[PET-OMAD-S (machine-learned potential)] Sc3Ni2Pt [P-3m1]: Voigt–Reuss–Hill shear modulus = 46.76 GPa, VRH Young's modulus = 124.1 GPa, highest zone-center phonon frequency of the computed cell = 255.2 cm⁻¹, ΔH_mix relative to ScNi (Pm-3m) and ScPt (Pm-3m) = -13.94 meV/atom, isotropic Poisson ratio (VRH) = 0.327, polycrystalline longitudinal elastic wave velocity v_l = 4.848 km s⁻¹
[DFT-PBEsol] InTe (indium(II) telluride) [#58]: Voigt–Reuss–Hill shear modulus = 24.47 GPa, VRH Young's modulus = 62.93 GPa, isotropic Poisson ratio (VRH) = 0.286, polycrystalline longitudinal elastic wave velocity v_l = 3.435 km s⁻¹, S-wave velocity of the polycrystalline material = 1.880 km s⁻¹, Debye temperature derived from elastic moduli = 203.0 K; vs experiment: InTe (I4/mcm): Debye temperature = 169 K (single crystal, calorimetric, T^3 term of the specific heat)
[PET-OMat-S (machine-learned potential)] HfNb3PdIn [P1]: Voigt–Reuss–Hill shear modulus = 42.34 GPa, VRH Young's modulus = 114.8 GPa, highest zone-center phonon frequency of the computed cell = 212.0 cm⁻¹, isotropic Poisson ratio (VRH) = 0.356, polycrystalline longitudinal elastic wave velocity v_l = 4.352 km s⁻¹, S-wave velocity of the polycrystalline material = 2.057 km s⁻¹
[EAM (force field)] Al5Ag3 [#42]: Voigt–Reuss–Hill shear modulus = 28.61 GPa, VRH Young's modulus = 78.57 GPa, isotropic Poisson ratio (VRH) = 0.373, polycrystalline longitudinal elastic wave velocity v_l = 4.975 km s⁻¹, S-wave velocity of the polycrystalline material = 2.239 km s⁻¹, Debye temperature derived from elastic moduli = 294.3 K
[PET-OMat-S (machine-learned potential)] Pb4SSe2Te [#160]: Voigt–Reuss–Hill shear modulus = 21.99 GPa, VRH Young's modulus = 56.35 GPa, elastic stiffness coefficient c11 = 70.96 GPa, elastic stiffness coefficient c12 = 24.37 GPa, elastic stiffness coefficient c13 = 34.21 GPa, elastic stiffness coefficient c33 = 59.09 GPa
[SevenNet-l3i5 (machine-learned potential)] SnAlCuS4 [#82]: Voigt–Reuss–Hill shear modulus = 20.81 GPa, VRH Young's modulus = 53.04 GPa, elastic stiffness coefficient c11 = 54.22 GPa, elastic stiffness coefficient c12 = 26.27 GPa, elastic stiffness coefficient c13 = 33.41 GPa, elastic stiffness coefficient c33 = 61.26 GPa
[PET-MAD-S 1.6 (machine-learned potential)] CGe2Pb3Si2 [#8]: Voigt–Reuss–Hill shear modulus = 29.56 GPa, VRH Young's modulus = 76.44 GPa, highest zone-center phonon frequency of the computed cell = 682.7 cm⁻¹, ΔH_mix relative to CGe2Si5 (I-42m) and CGe2Pb5 (I-42m) = 134.7 meV/atom, isotropic Poisson ratio (VRH) = 0.293, polycrystalline longitudinal elastic wave velocity v_l = 3.801 km s⁻¹
[EAM (force field)] AlPd6Ta [#123]: Voigt–Reuss–Hill shear modulus = 21.38 GPa, VRH Young's modulus = 61.24 GPa, elastic stiffness coefficient c11 = 158.2 GPa, elastic stiffness coefficient c12 = 156.8 GPa, elastic stiffness coefficient c13 = 139.7 GPa, elastic stiffness coefficient c33 = 162.9 GPa
[SevenNet-0 (machine-learned potential)] Zn4CdMgTe6 [#156]: Voigt–Reuss–Hill shear modulus = 13.78 GPa, VRH Young's modulus = 37.10 GPa, elastic stiffness coefficient c11 = 62.10 GPa, elastic stiffness coefficient c12 = 31.00 GPa, elastic stiffness coefficient c13 = 27.50 GPa, elastic stiffness coefficient c33 = 66.26 GPa
[PET-OMat-S (machine-learned potential)] HgRu3SiGe [#139]: Voigt–Reuss–Hill shear modulus = 66.33 GPa, VRH Young's modulus = 177.3 GPa, elastic stiffness coefficient c11 = 282.4 GPa, elastic stiffness coefficient c12 = 167.6 GPa, elastic stiffness coefficient c13 = 109.9 GPa, elastic stiffness coefficient c33 = 292.9 GPa
[PET-MAD-S 1.6 (machine-learned potential)] CuGe2As3 [Cc]: Voigt–Reuss–Hill shear modulus = 32.84 GPa, VRH Young's modulus = 84.39 GPa, isotropic Poisson ratio (VRH) = 0.285, polycrystalline longitudinal elastic wave velocity v_l = 4.484 km s⁻¹, S-wave velocity of the polycrystalline material = 2.459 km s⁻¹, Debye temperature derived from elastic moduli = 290.9 K
[DFT-PBEsol] PdAs2 (palladium diarsenide) [#15]: Voigt–Reuss–Hill shear modulus = 43.89 GPa, VRH Young's modulus = 113.3 GPa, isotropic Poisson ratio (VRH) = 0.290, polycrystalline longitudinal elastic wave velocity v_l = 4.493 km s⁻¹, S-wave velocity of the polycrystalline material = 2.442 km s⁻¹
[PET-OMat-S (machine-learned potential)] CuNb2Hf2 [#139]: Voigt–Reuss–Hill shear modulus = 37.21 GPa, VRH Young's modulus = 101.8 GPa, elastic stiffness coefficient c11 = 185.9 GPa, elastic stiffness coefficient c12 = 103.5 GPa, elastic stiffness coefficient c13 = 103.7 GPa, elastic stiffness coefficient c33 = 166.7 GPa
[PET-MAD-S 1.6 (machine-learned potential)] ordered Mo2Si0.25Ge0.75 [#89]: Voigt–Reuss–Hill shear modulus = 98.57 GPa, VRH Young's modulus = 253.9 GPa, highest zone-center phonon frequency of the computed cell = 413.8 cm⁻¹, ΔH_mix relative to Mo2Si (I4/mcm) and Mo2Ge (I4/mcm) = 1.777 meV/atom, isotropic Poisson ratio (VRH) = 0.288, polycrystalline longitudinal elastic wave velocity v_l = 5.940 km s⁻¹
[DFT-r2SCAN] BiRbCl3F [#8]: Voigt–Reuss–Hill shear modulus = 9.76 GPa, VRH Young's modulus = 24.38 GPa, isotropic Poisson ratio (VRH) = 0.249, polycrystalline longitudinal elastic wave velocity v_l = 2.774 km s⁻¹, S-wave velocity of the polycrystalline material = 1.602 km s⁻¹
[MACE-MPA-0 (machine-learned potential)] SnRbAs [#160]: Voigt–Reuss–Hill shear modulus = 15.30 GPa, VRH Young's modulus = 37.94 GPa, elastic stiffness coefficient c11 = 50.28 GPa, elastic stiffness coefficient c12 = 13.21 GPa, elastic stiffness coefficient c13 = 12.28 GPa, elastic stiffness coefficient c33 = 43.30 GPa